HfSnS4 (hafnium tin sulfide) (space group P-3m1) (+2.4% (0001) biaxial strain) was studied in vdW-DF-cx, where its volume equals 23.0 Å³/atom.

Within DFT-PBEsol, ordered CdSe0.5Te0.5 (space group P3m1) is found to have a volume of 31.2 Å³/atom.

Within DFT-PBE, ordered MnS0.5Se0.5 (space group C222) is found to have a volume of 22.4 Å³/atom.

Within SevenNet-l3i5 (machine-learned potential), tetragonal Bi4Ti3O12 (relaxed from Fmmm) is found to have a volume of 12.9 Å³/atom. In the lab, Bi4Ti3O12 (Fmmm) shows a volume of 12.97 Å³/atom (diffraction).

HfZrSe2Te2 (space group P2/m) was studied in rev-vdW-DF2, where its volume equals 27.7 Å³/atom.

BiVSe4 (bismuth vanadium selenide) (space group P21/m) (initialized in the P21/m phase) was studied in DFT-PBEsol, where its volume equals 28.3 Å³/atom.

Within DFT-PBE, intermetallic Zr9MoCr3Ni (space group P63/mmc) is found to have a volume of 19.2 Å³/atom.

Within DFT (LDA), thortveitite-type In2Si2O7 is found to have a volume of 11.7 Å³/atom. When it is measured, the volume is 11.89 Å³/atom (300 K, diffraction).

Within DFT-PBEsol, KLaZrTiO6 (space group I-4) (+1.5% (001) biaxial strain) is found to have a volume of 12.9 Å³/atom.

Within PET-OMat-S (machine-learned potential), VWGe2Si2 (space group Amm2) is found to have a volume of 14.2 Å³/atom.

Within DFT-PBEsol, ZnGaAlO4 (space group Imma) (+0.5% biaxial strain in the (001) plane) is found to have a volume of 10.0 Å³/atom.

Within MACE-MPA-0 (machine-learned potential), corundum V2O3 (space group R-3c) (at 15 GPa) (remark: doubtful: it relaxed to a cell whose proportions differ from the given one's by over 8%) is found to have a volume of 10.0 Å³/atom. Measurements on V2O3 (R-3c) at ambient pressure find a volume of 9.91 Å³/atom (diffraction).

Within vdW-DF-C09, ordered Sn0.5Ge0.5O (space group P4mm) is found to have a volume of 15.8 Å³/atom.

intermetallic CoCuAl3 (space group I4mm) was studied in CHGNet 0.3.0 (machine-learned potential), where its volume equals 13.2 Å³/atom.

Within DFT-r2SCAN, Hf3N2O3 (space group Cmcm) (uniaxially strained by -2.25% along [100]) is found to have a volume of 13.9 Å³/atom.

Within DFT-PBEsol, SnGe2C3 (space group Imm2) is found to have a volume of 13.1 Å³/atom.